Calculated properties

crystal  symmetry  case  expt.  theory  remark  volume per atom [Å³ per atom]
FrNa₂AsS₄  No. 121  +1.5% equibiaxial strain in (100)  -  PET-MAD-S 1.6 (machine-learned potential)  -  30.0
IrNiCuAl3  P4mm  -  -  HSE12  -  12.7
K2V2Br5Cl  Amm2  -  -  PET-OMat-S (machine-learned potential)  not the ground state  30.6
SnGeO2  P4/nmm  +2% uniaxial strain along [100]  -  r2SCAN+rVV10  -  15.4
Cs₂RbMg₃H₉  No. 166  -  -  LDA  -  14.9
RbAgAlF₆  No. 5  -  -  SevenNet-l3i5 (machine-learned potential)  doubtful  17.9
BaLaN  No. 129  -  -  PBEsol  -  30.2
L12 Pt₃In  -  ε_[001] = +1.2%, uniaxial  unstrained Pt3In (Pm-3m): volume 15.86 Å³/atom (diffraction)  PBEsol  -  16.0
AlLa  No. 221  -  -  r2SCAN  -  27.6
V₅Ni  No. 10  +1.5% equibiaxial strain in (001)  -  PBEsol  doubtful: it relaxed to a cell whose proportions differ from the given one's by over 8%  12.6
WC-type molybdenum mononitride  -  -  MoN (P63mc): volume 10.01 Å³/atom (diffraction)  revTPSS  -  10.1
Ba₃Lu₄O₉  No. 146  -  volume 16.24 Å³/atom (diffraction)  MACE-MPA-0 (machine-learned potential)  -  16.4
Al2O3  P63/mmc  -  Al2O3 (R-3c): volume 8.49 Å³/atom (298 K, diffraction)  r2SCAN+SOC  -  9.0
In2AlN2Sb  P3m1  -  -  PBEsol  -  18.2
BeCd₄Se₃Te₂  No. 44  at 3 GPa  -  r2SCAN  -  27.2
SiO₂ (silica)  No. 20  -  volume 15.08 Å³/atom (diffraction)  MACE-MPA-0 (machine-learned potential)  -  15.8
AlB₃P₂As₂  No. 156  -  -  PBEsol  -  14.4
In₄BP₄Sb  No. 160  at 3 GPa  -  HSE12  -  23.5
HfPb₂SiO₈  No. 119  -  -  PBEsol  -  12.9
ordered Mo₀.₂₅W₀.₇₅Se₃  No. 148  -  -  GFN1-xTB (tight binding)  -  20.7
Ca2CoO3  P-3m1  -  Ca2CoO3 (Cm): volume 19.71 Å³/atom (diffraction)  r2SCAN  -  12.0
MgCdTe2  R3m  -2% uniaxial strain along [0001]  -  PET-OMAD-S (machine-learned potential)  -  33.5
Ta2GaC MAX phase  P63/mmc  -1.2% uniaxial strain along [1-100]  -  HSE06  -  14.1
CaLaIrZn  Amm2  -  -  r2SCAN+SOC  -  24.6
chalcopyrite copper indium telluride  -  -  volume 29.33 Å³/atom (diffraction)  PBEsol  -  29.6
RbZnSbCl₆  No. 149  -  -  r2SCAN0  -  31.1
V2AlC MAX phase  P63/mmc  -1.5% biaxial strain in the (10-10) plane  -  vdW-DF-cx  -  11.5
Zr5TiSi4  P4/m  -  -  PBEsol  -  17.7
ordered LiMg₀.₅Hg₀.₅F₃  No. 146  ε_[0001] = +2%, uniaxial  -  r2SCAN  -  11.2
LiBaBi  No. 194  -  -  PBEsol  -  32.1
ordered AuBr₀.₅I₀.₅  No. 113  ε_[110] = +0.5%, uniaxial  -  PET-MAD-S 1.6+D3(BJ) (machine-learned potential)  -  29.5
HfNbSn  No. 107  -  -  HSE06  -  20.2